DFT results

Formula	Space group	System	Functional	Remark	Result	lab value
In2AlAs3	P3m1	-	DFT-r2SCAN	-	average volume per atom 26.5 Å3/atom	-
TaNbN2	Pm	+2% biaxial strain in the (001) plane, other dimensions held	DFT-PBE	-	density of electronic states g(E) within roughly 0.4 eV on either side of the Fermi level 0.085 states/eV per atom; energy relative to the unstrained structure 21.02 meV/atom; avg. in-plane stress (+ = tension) 15.02 GPa	-
alpha′-Ag3In	Pm-3m	-0.8% biaxial strain in the (111) plane	DFT-PBE	-	length of lattice vector a 4.232 Å; crystal density 9.611 g/cm³; nearest-neighbor distance averaged over all atoms 2.972 Å; minimum first-shell distance around Ag 2.972 Å; maximum first-shell bond length around silver 3.013 Å; strain perpendicular to the (111) plane 1.249 %	unstrained Ag3In (Pm-3m): a = 4.144 Å (diffraction)
ordered Ga0.5In0.5N	Cm	-	DFT-PBE	doubtful: it includes the strain energy of another functional's geometry	enthalpy of formation 0.23 eV/atom	-